| Formula | Symmetry | System | Method | Remark | Result | observed |
|---|---|---|---|---|---|---|
| Pd7Te | Fm-3m | - | SevenNet-l3i5 (machine-learned potential) | - | bulk modulus 152 GPa | - |
| Ga4GeSb2Te(100) slab | I-42m | film thickness 9.0 Å | HSE06 | - | electron affinity 4.0 eV | - |
| ErPd2Sn | Fm-3m | - | PBEsol | - | lattice constant a 6.674 Å; density 11.14 g/cm³; mean distance to the nearest neighbour 2.890 Å; shortest distance between two atoms 2.890 Å | a = 6.692 Å (diffraction) |
| V15PbAl8C8 | P3m1 | - | PBEsol | - | density of states within about 0.4 eV of the Fermi level 0.556 states/eV per atom | - |
| Ti6Co5Cu | Immm | Pt substituting for Co (site 2 of 3), 1 in 10 | PBEsol | doubtful: it relaxed to a cell whose proportions differ from the given one's by over 8% | substitution energy -0.8 eV | - |
| auricupride (AuCu3) | - | lithium on the copper site, 1-in-24 replacement | r2SCAN | - | density of states within about 0.4 eV of the Fermi level 0.282 states/eV per atom | - |
| Cd6SnO8 | Fm-3m | neutral tin self-interstitial, 30 atoms per supercell | HSE06 | - | computed widest gap near the Fermi level 1.077 eV; computed gap between filled and empty levels 0.000 eV | - |
| Cu4As | I4/m | (110) surface, 12.3 Å film | WC | doubtful: it includes the strain energy of another functional's geometry | surface energy 1.5 J/m2 | - |
| ordered Ta1.5Nb0.5Mo(110) slab | P4/mmm | film thickness 6.8 Å | PBEsol | doubtful | density of states within about 0.2 eV of the Fermi level 1.012 states/eV per atom | - |
| SnGeSi12 | R3m | neutral oxygen interstitial, 56 atoms per supercell | r2SCAN | - | computed gap between filled and empty levels 0.091 eV | - |
| Sr2MgPt2Sn3 | Cm | - | WC | - | density of states within about 0.4 eV of the Fermi level 0.382 states/eV per atom | - |
| SrRhZnIn(11-20) slab | R3m | film thickness 4.4 Å | optPBE-vdW | - | density of states within about 0.2 eV of the Fermi level 0.681 states/eV per atom | - |
| diarsenic trioxide (As2O3) | P2_1 | two-dimensional crystal, 1-layer | rVV10 | - | cleavage energy 0.3 J/m2 | - |
| Ba3FeSn2O9 | P-3m1 | - | PBEsol | - | density of states within about 0.4 eV of the Fermi level 0.153 states/eV per atom; spin polarisation near the Fermi level 18.41 %; largest spin moment on one atom 3.105 μB | - |
| Cu3Au-type PtNi3 | - | tungsten on the platinum site, 1-in-8 replacement | r2SCAN | - | lattice constant a 3.618 Å; mean distance from the doped site to its 12 nearest neighbours 2.527 Å; change in volume per atom -0.414 % | - |
| LiBa5Nb4O15 | R-3m | neutral oxygen monovacancy (site 2 of 3), 25 atoms per supercell | PBEsol | - | density of states within about 0.4 eV of the Fermi level 0.216 states/eV per atom | - |
| Sc3Pd2Zn3 | P-62m | neutral scandium monovacancy, 24 atoms per supercell | PBEsol | - | density of states within about 0.4 eV of the Fermi level 0.654 states/eV per atom | - |
| Ti3Sn | Pm-3m | copper on the tin site, 1-in-8 replacement | r2SCAN | - | substitution energy 1.3 eV | - |
| VRh(100) slab | Cmmm | film thickness 11.5 Å | r2SCAN+SOC | - | surface energy 3.1 J/m2 | - |
| fct CoPt | - | indium on the platinum site, dopant: In, 25% | LDA | - | density of states within about 0.4 eV of the Fermi level 1.384 states/eV per atom; spin polarisation near the Fermi level -61.58 %; net spin moment of the cell 7.037 μB; largest spin moment on one atom 1.586 μB | - |
| wolframite nickel(II) tungstate(010) slab | - | film thickness 16.9 Å | HSE06 | not the ground state | computed band gap 3.6 eV | NiWO4 (P2/c): optical gap = 3.0 eV (from a Tauc plot that assumes an indirect gap, at room temperature, by optical absorption, on a platelet of compacted powder) |
| Ti8C5 | R-3m | gadolinium on the titanium site (3-fold site), 1-in-16 replacement | PBEsol | - | density of states within about 0.4 eV of the Fermi level 0.576 states/eV per atom; spin polarisation near the Fermi level -2.95 %; net spin moment of the cell 7.275 μB; largest spin moment on one atom 6.831 μB | - |
| Ba2Cu2CoO2S2 | I4/mmm | neutral helium interstitial, 36-atom supercell, referenced to the pure elements | PBEsol | - | formation energy 1.8 eV | - |
| Sc3Ir2Ga4 | - | (001) film, about 14 Å thick (on the ordered crystal's own axes), with Al for the outermost Ga | r2SCAN | - | work function 4.3 eV | - |
| CaNiGa4 | Pmma | neutral gallium monovacancy (next to 2 Ca, 8 Ga and 2 Ni), 24-atom supercell, referenced to the pure elements | PET-OMat-S (machine-learned potential) | - | formation energy 0.5 eV | - |
| CaMgAu2 | R-3m | (11-20) surface, 11.6 Å film | r2SCAN+SOC | - | density of states within about 0.2 eV of the Fermi level 0.400 states/eV per atom | - |
| Ti4MoC5 | R-3m | nitrogen on the carbon site (site 1 of 3), 1-in-20 replacement | HSE06 | - | substitution energy -1.9 eV | - |
| Hf7Ta | Im-3m | - | HISS | doubtful: the cell and its end members may not have kept one structure | energy of mixing from Ta and Hf in the Im-3m structure 52.31 meV/atom | - |
| Ti5WMn4 | P4/mmm | neutral titanium monovacancy (8-fold site), 40 atoms per supercell | r2SCAN | - | spin polarisation near the Fermi level -33.01 %; net spin moment of the cell 14.94 μB; largest spin moment on one atom 2.832 μB | - |
| ZnInAsSe(11-20) slab | R3m | film thickness 12.5 Å | HSE06 | - | computed smallest direct gap 1.738 eV | - |
| β-calcium tetraborate | - | antimony on the calcium site, 1-in-4 replacement | DD-PBE0 | - | computed widest gap near the Fermi level 3.671 eV; computed gap between filled and empty levels 2.926 eV; net spin moment of the cell 1 μB; largest spin moment on one atom 0.265 μB | - |
| ordered BiSbSe0.5Te2.5 | Imm2 | - | r2SCAN | doubtful: the cell and its end members may not have kept one structure | energy of mixing from Sb4SeTe5 and Bi4SeTe5 in the Imm2 structure -2.709 meV/atom | - |